Calculated properties

Ni3As2 (Ibam)
functional: r2SCAN
formation energy from the elements: -0.27 eV per atom

Sc$_2$BiTe (P6$_3$/mmc, no. 194)
functional: r2SCAN
computed bandgap energy: 0.00 eV

SmPtSn (P$\bar{6}$2m, no. 189)
functional: r2SCAN
remark: 4f moments left out
magnetic moment per atom: 0.00 μ_B/atom

Zr$_4$GaC$_3$(0001) slab (P6$_3$/mmc, no. 194)
functional: r2SCAN
γ$_{surf}$: 2.06 J m⁻²

Tb$_4$C$_2$N (R$\bar{3}$m, no. 166), element: C
functional: r2SCAN+rVV10, harmonic
r2SCAN frequency of the lowest optical mode at Γ (negative values denote imaginary frequencies): 52 cm⁻¹
largest vibrational wavenumber at the Brillouin-zone centre (r2SCAN, LO shift omitted): 552 cm⁻¹
lowest cell-doubling phonon frequency (r2SCAN, negative if imaginary): 3 cm⁻¹
frequency of the most unstable phonon mode from r2SCAN (negative, or 0 if all modes are stable): 0 cm⁻¹
upper limit of the r2SCAN phonon spectrum: 576 cm⁻¹
average phonon frequency (r2SCAN): 249 cm⁻¹

Ba$_3$NiTa$_2$O$_9$ (P$\bar{3}$m1, no. 164)
functional: r2SCAN+U
bulk modulus: 154 GPa

Sr5Ti5O13 (P4/m)
functional: r2SCAN
volume per atom: 12.9 Å^3/atom

Li2EuGeS4 (I-42m), (101) surface
functional: r2SCAN
γ$_{surf}$: 0.61 J m⁻²

PbZrO$_4$ (P2/c, no. 13)
functional: PBE0, of the electrons alone, at long wavelengths
linear birefringence: 0.072
refr. index: 2.187

zircon-type YVO$_4$, temperature: 300
functional: HSE06
phonon thermal conductivity along c at 300 K from Boltzmann transport calculations with the HSE06 hybrid functional: 11.37 W/(m·K)
experimental value: thermal conductivity = 12.1 W/(m K) (along c, 295 K, quasi-one-dimensional flash method)

Ca$_3$LaSi$_8$ (P$\bar{4}$m2, no. 115)
functional: r2SCAN
calculated density: 3.20 g/cm3
energy relative to the most stable decomposition products: 10 meV/atom
cohesion energy: 4.45 eV per atom
DOS at E$_F$: 0.27 per eV per atom

BeSO4 (I-4)
functional: DD-r2SCANH
excess of the smallest direct bandgap over the fundamental bandgap at the DD-r2SCANH level: 0.22 eV